Simulation summary

[DFT (PBEsol)] W2C (Pbcn), -1.6% uniaxial strain along [001]: lattice parameter a = 4.749 Å, unit cell dimension b = 6.057 Å, unit cell dimension c = 5.100 Å, density ρ = 17.19 g/cm3, mean NN distance = 2.084 Å, shortest C nearest-neighbour distance = 2.084 Å [expt.: W2C (Pbcn): a = 4.719, b = 6.017, c = 5.181 Å (single crystal, single-crystal X-ray diffraction, on the paper's own axes); unstrained W2C (hexagonal): density = 17.15 g/cm³ (X-ray)]
[DFT (PBEsol)] orthorhombic KBiSn₂O₆ (No. 38), pressure: 8 GPa: lattice parameter a = 8.037 Å, unit cell dimension b = 5.644 Å, unit cell dimension c = 5.717 Å, density ρ = 7.445 g/cm3, mean NN distance = 2.103 Å, mean Sn-site bond distance (CN = 6) = 2.025 Å
[DFT (PBEsol)] tetragonal La₂CoCuSb₄ (No. 115): lattice parameter a = 4.385 Å, unit cell dimension c = 9.894 Å, density ρ = 7.746 g/cm3, mean NN distance = 2.870 Å
[DFT (PBEsol)] trigonal AlBN₂ (No. 156), ε_biax = +1% in the (0001) plane: lattice parameter a = 2.880 Å, unit cell dimension c = 4.648 Å, density ρ = 3.273 g/cm3, mean NN distance = 1.647 Å, shortest Al nearest-neighbour distance = 1.809 Å, distance from Al to its farthest first-shell neighbor = 1.892 Å
[r2SCAN meta-GGA] matlockite-type BaFCl, pressure: 0.5 GPa: lattice parameter a = 4.385 Å, unit cell dimension c = 7.205 Å, density ρ = 4.597 g/cm3, mean NN distance = 2.829 Å, shortest Cl nearest-neighbour distance = 3.203 Å, distance from Cl to its farthest first-shell neighbor = 3.345 Å [expt.: BaFCl (tetragonal, P4/nmm) at ambient pressure: density = 4.51 g/cm³ (291 K); BaFCl (E01 type, P4/nmm) at ambient pressure: a = 4.38, c = 7.23 Å (X-ray diffraction)]
[DFT (PBE)] GaAl5N6 (P31m): lattice parameter a = 5.442 Å, unit cell dimension c = 5.061 Å, density ρ = 3.693 g/cm3, mean NN distance = 1.907 Å, shortest N nearest-neighbour distance = 1.894 Å, distance from N to its farthest first-shell neighbor = 1.983 Å
[DFT (PBEsol)] tetragonal SeMoO₆ (No. 123), pressure: 2.5 GPa: lattice parameter a = 3.717 Å, unit cell dimension c = 7.341 Å, density ρ = 4.436 g/cm3, mean NN distance = 1.834 Å
[DFT (PBEsol)] rutile TiO₂, ε_biax = -0.75% in the (001) plane: lattice parameter a = 4.557 Å, unit cell dimension c = 2.954 Å, density ρ = 4.324 g/cm3, mean NN distance = 1.943 Å, shortest Ti nearest-neighbour distance = 1.943 Å, distance from Ti to its farthest first-shell neighbor = 1.960 Å [expt.: unstrained TiO2 (rutile, P42/mnm): a = 4.594, c = 2.958 Å (298 K), density = 4.26 g/cm³ (white pigment)]